Calculated properties

We ran GAM on tetragonal hafnium tin oxide HfSnO4 (I-4m2) and found that its calculated maximum gap around the Fermi energy is 2.998 eV and its calculated E_gap (HOMO-LUMO) is 2.998 eV.
We ran HISS on the (101) surface of δ′-Ti2N (11.2 Å film) and found that its calculated band gap is 0.00 eV.
When monoclinic Na4LiSbO5 (Cm) is calculated with PBEsol, the CBM effective mass is 0.37 m_0.
When the point defect K_{Li} in cubic lithium niobium oxide Li3NbO4 (I-43m) (1 in 12) is calculated with r²SCAN, the calculated maximum gap around the Fermi energy is 4.648 eV and the calculated E_gap (HOMO-LUMO) is 4.648 eV.
We ran PET-OMat-S (machine-learned potential) on monoclinic In2SnBr2I2 (C2/m) and found that its formation enthalpy is -0.72 eV/atom.
We ran r²SCAN on rhombohedral Al (R-3m) and found that its mean atomic volume is 16.0 Å³ per atom. Measurements on Al (Fm-3m) find a volume of 16.41 Å³/atom (diffraction).
We ran SCAN0 on cubic beryllium zinc sulfide BeZn3S4 (P-43m) and found that its calculated maximum gap around the Fermi energy is 5.028 eV and its calculated E_gap (HOMO-LUMO) is 5.028 eV.
We ran r²SCAN on the (11-20) surface of trigonal tantalum tungsten nitride TaWN (P3m1) (4.6 Å film) and found that its electron work function is 3.72 eV.
When the (100) surface of LaPdSb2 (P4/nmm) (6.7 Å film) is calculated with HSE06, the calculated band gap is 0.00 eV.
When hexagonal GeSi5 (P6_3mc) is calculated with B3PW91, the calculated maximum gap around the Fermi energy is 1.467 eV and the calculated E_gap (HOMO-LUMO) is 1.467 eV.
When orthorhombic hafnium cobalt platinum germanide Hf3Co2PtGe3 (Amm2) is calculated with PBEsol, the density of states within about 0.4 eV of the Fermi energy is 0.636 states/eV per atom.
We ran r2SCAN+D3(BJ) on I substituting for Se (next to 3 Pt) in ZrPtSe4 (C2/m) (1 in 24) and found that its a is 13.86 Å, its lattice constant b is 3.756 Å, its c lattice constant is 12.51 Å, its mean distance between the dopant and its 3 nearest neighbours is 2.816 Å and its ΔV/V (per-atom volumes) is 0.366 %.
When a neutral Ta vacancy in YTa2Ni9 (R-3m) (36-atom cell) is calculated with optB86b-vdW, the density of states within about 0.4 eV of the Fermi energy is 1.079 states/eV per atom.
When the (010) surface of monoclinic RbHgF2Br (P2_1/m) (9.7 Å film) is calculated with PBEsol, the calculated band gap is 2.54 eV.
When tetragonal Ti2NbIn intermetallic (P4/mmm) is calculated with r2SCAN+SOC, the density of states within about 0.2 eV of the Fermi energy is 0.951 states/eV per atom and the mean Fermi speed is 3.397 10⁵ m/s.
When the (110) surface of rock-salt InAs (Fm-3m) (8.0 Å film) is calculated with HSE06, the electron work function is 4.87 eV. When InAs (F-43m) is measured, the work function is 4.9 eV (single crystal, (110) face, cleaved facet).